Computed values

formula & symmetry & case & functional & remark & result & observed \\
\hline
Ba5 Mg1 Mo2 O15 Sc2 & R-3m, rhombohedral & - & r2SCAN, harmonic & - & lowest optical phonon frequency ω_opt(Γ) in r2SCAN (< 0 if imaginary) 78 cm-1; ω_max(Γ) (r2SCAN, no LO-TO splitting) 789 cm-1; lowest wavenumber of the cell-doubling phonons calculated with r2SCAN (negative if imaginary) 45 cm-1; frequency of the most unstable phonon mode from r2SCAN (negative, or 0 if all modes are stable) 0 cm-1; highest frequency in the r²SCAN phonon dispersion 790 cm-1; average phonon frequency (r2SCAN) 311 cm-1 & - \\
B1 Be2 F1 O3 & R-3c, rhombohedral & - & DFT-r2SCAN & - & net spin moment 0.00 Bohr magnetons per atom & - \\
As1 O6 Sb1 Zn1(100) slab & P4_2nm, tetragonal & - & HSE06, with the vacuum from r2SCAN+rVV10 & - & HSE06-calculated ionization energy (IE) 9.37 eV; E_vac − E_CBM (HSE06, most stable face) 6.81 eV & - \\
B2 S1 Si1 & I-42d, tetragonal & - & DFT-HSE06 & - & computed minimum vertical gap between the valence and conduction bands 1.99 eV & - \\
Al1 Bi1 O6 Te1 & P312, trigonal & - & DFT-HSE06 & - & computed energy gap 3.88 eV & - \\
Ba2 O6 Xe1 & Fm-3m, cubic & - & DFT-r2SCAN & - & volume per atom 16.0 Å3/atom & - \\
Sb2 Se2 Te1 & R3m, rhombohedral & - & DFT-HSE06 & - & computed minimum vertical gap between the valence and conduction bands 0.65 eV & - \\
Ge24 O72 Pb1 Si11 & P1, triclinic & - & DFT-r2SCAN & - & formation energy with respect to competing phases 87 meV/atom & - \\
Lu4 Pd3 & I4/mmm, tetragonal & - & r2SCAN+rVV10 & - & formation energy -0.78 eV/atom & - \\
WNiB & Pnma & - & DFT-r2SCAN & - & D_calc 13.72 g/cm³; formation energy with respect to competing phases 14 meV/atom; energy of cohesion 6.64 eV/atom; density of states at the Fermi energy 0.55 per eV per atom & - \\
Co2 Fe1 Ge4(11-1) slab & C2/m, monoclinic & - & DFT-r2SCAN & - & surface formation energy 1.32 J m-2 & - \\
Bi1 Ru1 S1(010) slab & P2_1/c, monoclinic & - & DFT-r2SCAN & - & surface formation energy 0.92 J m-2 & - \\
Hg5 Li10 Pb1 Sn4 Te20 & I222, orthorhombic & Cu_i & r2SCAN+rVV10 & with one Li atom pushed out of its site & volume occupied by a single inserted Cu atom 2.4 Å3 & - \\
Ag2S & Cmcm & (102) surface & DFT-r2SCAN & - & surface formation energy 0.30 J m-2 & - \\
Cd3 Cs2 S4 & C222, orthorhombic & - & DFT-r2SCAN & - & net spin moment 0.00 Bohr magnetons per atom & - \\
Fe1 Ni2 Zn1 & Pmma, orthorhombic & - & DFT-r2SCAN & - & shear modulus of elasticity 66 GPa; Young's modulus of elasticity 176 GPa & - \\
Ca1 Fe3 O12 Ti4 & Im-3, cubic & - & DFT-HSE06 & - & computed minimum vertical gap between the valence and conduction bands 2.21 eV; D_calc 4.75 g/cm³; formation energy with respect to competing phases 33 meV/atom & - \\
As1 O31 Zr16 & P1, triclinic & - & DFT-r2SCAN & the magnetic order is undecided & net spin moment 0.02 Bohr magnetons per atom & - \\
Mg6Cd2InSe9 & P1 & - & HSEsol & - & formation energy -1.12 eV/atom & - \\
Pt3 Te8(10-11) slab & R-3, rhombohedral & - & RPBE & - & work function 4.53 eV & - \\
Ge1 O8 Si3 & Cc, monoclinic & - & DFT-r2SCAN & - & net spin moment 0.00 Bohr magnetons per atom & - \\
Ag1 O6 Sr4 & C2/c, monoclinic & - & DFT-r2SCAN & - & volume per atom 15.2 Å3/atom & - \\
uranyl sulphate & P-1, triclinic & - & r2SCAN+rVV10 & - & formation energy -2.36 eV/atom & UO2(SO4) (β, P21/c): formation enthalpy -1845.1 kJ/mol, or -2.3904 eV/atom (298.15 K, solution calorimetry) \\
Cd31 Rh1 Se8 Te24 & Cmm2, orthorhombic & - & r2SCAN+rVV10 & - & formation energy -0.53 eV/atom & - \\
Al3 Cd2 Cu3 Se2 Te8 Zn2 & P1, triclinic & - & DFT-r2SCAN & - & r2SCAN high-frequency relative permittivity 8.00 & - \\
Mo4 Si7(104) slab & P-4c2, tetragonal & - & DFT-r2SCAN & - & surface formation energy 1.84 J m-2 & - \\
SnGe9 & I-4 & - & DFT-HSE06 & - & computed minimum vertical gap between the valence and conduction bands 0.62 eV; computed band gap with SOC 0.50 eV & Ge0.9Sn0.1 (alloy, Fd-3m): smallest direct gap 0.53 eV (film, 59 nm, 82 K, photovoltage spectroscopy) \\
Bi4Ge6O17Se & P1 & - & r2SCANh & - & formation energy -1.55 eV/atom & - \\
As6 O25 Si5 & R-3, rhombohedral & - & r2SCAN+rVV10 & - & electron effective mass for density of states calculations 0.54 m_e; hole density-of-states effective mass 6.93 m_e; minimum CB to CB+1 separation ΔE_min around the CBM 1.28 eV; m*e along the lightest axis 0.54 m_e; largest principal value of the conduction-band effective mass tensor 0.56 m_e; splitting between the spin-up and spin-down conduction band minima 0.00 eV & - \\
Ge1 Si1 V1 & P4/nmm, tetragonal & - & DFT-r2SCAN & - & volume per atom 14.5 Å3/atom & - \\
Ga2 O7 Sr1 Y2 & I4/mmm, tetragonal & - & r2SCAN+rVV10 & - & volume per atom 12.2 Å3/atom & - \\
CO2 & P42/mnm & - & r2SCAN+rVV10 & - & stabilisation energy of the self-trapped hole relative to the delocalised hole 0.04 eV; position of the hole polaron level relative to the valence band edge 0.53 eV & - \\